M2-phase VO2: theory against experiment

Density
- expt.: 4.05 g/cm³ (VO2(B))
- calculated, r²SCAN+U: 4.65 g/cm³

Volume
- expt.: 11.42 Å³/atom (diffraction)
- calculated, r²SCAN+U: 9.88 Å³/atom

Band gap
- expt.: 0.6 eV (give or take 0.1, in a phase that strain holds, at an unstated temperature, by infrared spectroscopy and ellipsometry, on a twinned crystal)
- calculated, GW (G₀W₀@HSE06): 1.75 eV
- calculated, hybrid DFT (HSE06): 1.87 eV
- calculated, r²SCAN+U: 0.45 eV